{"formula": "Ga3Co8Fe4Si", "sg": "R-3m, no. 166", "xc": "DFT-r2SCAN", "calculated density [g/cm^3]": 8.58, "energy above the convex hull of competing phases [meV per atom]": -2, "cohesive energy [eV atom⁻¹]": 4.66, "total density of states (TDOS) at E_F [per eV per atom]": 0.23}
{"formula": "Al8Zn15CdCu8S32", "sg": "I-4, no. 82", "xc": "B3LYP", "net spin moment [μB/atom]": 0.00}
{"formula": "GaZn2AgSe4", "sg": "I-42m, no. 121", "xc": "DFT-HSE06", "theoretical minimum vertical gap between the valence and conduction bands [eV]": 1.84, "theoretical band-gap energy (incl. SOC) [eV]": 1.73}
{"formula": "kesterite SnZnCuAgSe4", "xc": "r2SCAN+rVV10", "formation energy per atom [eV atom⁻¹]": -0.43}
{"formula": "Zr3O3N2", "sg": "Cmcm, no. 63", "xc": "DFT-r2SCAN", "calculated density [g/cm^3]": 5.06, "energy above the convex hull of competing phases [meV per atom]": 7, "cohesive energy [eV atom⁻¹]": 7.28}
{"formula": "Al4GaFe7", "sg": "P-3m1, no. 164", "xc": "DFT-r2SCAN", "formation energy per atom [eV atom⁻¹]": -0.17}
{"formula": "BaNa5I7", "sg": "Cmcm, no. 63", "xc": "r2SCAN+rVV10", "shear elastic modulus [GPa]": 10, "modulus of elasticity in tension [GPa]": 25}
{"formula": "silver indium tungstate (AgInW2O8)", "sg": "P2/c, no. 13", "xc": "DD-r2SCANH with spin-orbit coupling", "theoretical bandgap energy [eV]": 4.00, "measured": "AgInW2O8 (P2/c): band gap 3.12 eV (nanostructure, UV-vis diffuse reflectance)"}
{"formula": "AlIn2N3", "sg": "Cmc21, no. 36", "case": "Be_Al defect", "xc": "r2SCAN, against HSE06's band edges", "E_C − E_D [eV]": 1.51, "acceptor ionisation energy (E_A − E_V) [eV]": 0.55, "ionization energy of the deepest defect level, measured from the nearer band edge [eV]": 0.55}
{"formula": "Ta5C4", "sg": "I4/m, no. 87", "xc": "DFT-r2SCAN", "formation energy per atom [eV atom⁻¹]": -0.69}
{"formula": "CaWO4", "sg": "I41/a", "case": "(112) surface", "xc": "DFT-r2SCAN", "E_ad (intact H2, r2SCAN) [eV]": -0.17}
{"formula": "gadolinium tantalate (GdTaO4)", "sg": "P2/c, no. 13", "xc": "DFT-r2SCAN", "calculated density [g/cm^3]": 8.81, "energy above the convex hull of competing phases [meV per atom]": -63, "cohesive energy [eV atom⁻¹]": 7.40}
{"formula": "Sr2P2Se6", "sg": "P21/c, no. 14", "xc": "r2SCAN+rVV10", "average volume per atom [Å³/atom]": 26.7, "measured": "volume 26.68 Å³/atom (diffraction)"}
{"formula": "CuLaBaTe3(001) surface", "sg": "Pnma, no. 62", "xc": "DFT-r2SCAN", "surface energy per unit area [J/m^2]": 0.42}
{"formula": "Cu3Ni2Ba", "sg": "P6/mmm, no. 191", "case": "face: (1 0 0)", "xc": "RPBE", "remark": "on (10−10)", "RPBE potential of zero charge U_PZC [V]": -2.42, "double-layer capacitance (RPBE) [μF/cm²]": 19.3}
{"formula": "AlCaSr2O4F", "sg": "Fmmm, no. 69", "xc": "DD-r2SCANH with spin-orbit coupling", "E_g^dir − E_g (DD-r2SCANH) [eV]": 0.40}
{"formula": "SnAg2Te3(001) surface", "sg": "Cc, no. 9", "xc": "r2SCAN+rVV10", "surface energy per unit area [J/m^2]": 0.41}
{"formula": "InGeTe", "sg": "R-3m, no. 166", "xc": "r2SCAN+rVV10", "E_form of the lowest-energy stoichiometric antisite pair [eV]": 0.47}
{"formula": "Pt5Y2Ge3", "sg": "Ibam, no. 72", "xc": "DFT-r2SCAN", "theoretical bandgap energy [eV]": 0.00}
{"formula": "FeLa16O16Se3S8", "sg": "Cm, no. 8", "xc": "r2SCANh", "theoretical bandgap energy [eV]": 1.26}
{"formula": "Na12Co4C4O28P3S", "sg": "Cm, no. 8", "xc": "r2SCAN+U", "remark": "the magnetic order is undecided", "net spin moment [μB/atom]": 0.02}
{"formula": "BeHgTe2(114) surface", "sg": "I-42d, no. 122", "xc": "r2SCAN+rVV10", "surface energy per unit area [J/m^2]": 0.50}
{"formula": "B1 barium telluride", "xc": "r2SCAN+rVV10", "formation energy per atom [eV atom⁻¹]": -2.11, "measured": "formation enthalpy -269.6 kJ/mol"}
{"formula": "Cd5Ag5Li2", "sg": "C2/m, no. 12", "xc": "r2SCAN+rVV10", "formation energy per atom [eV atom⁻¹]": -0.13}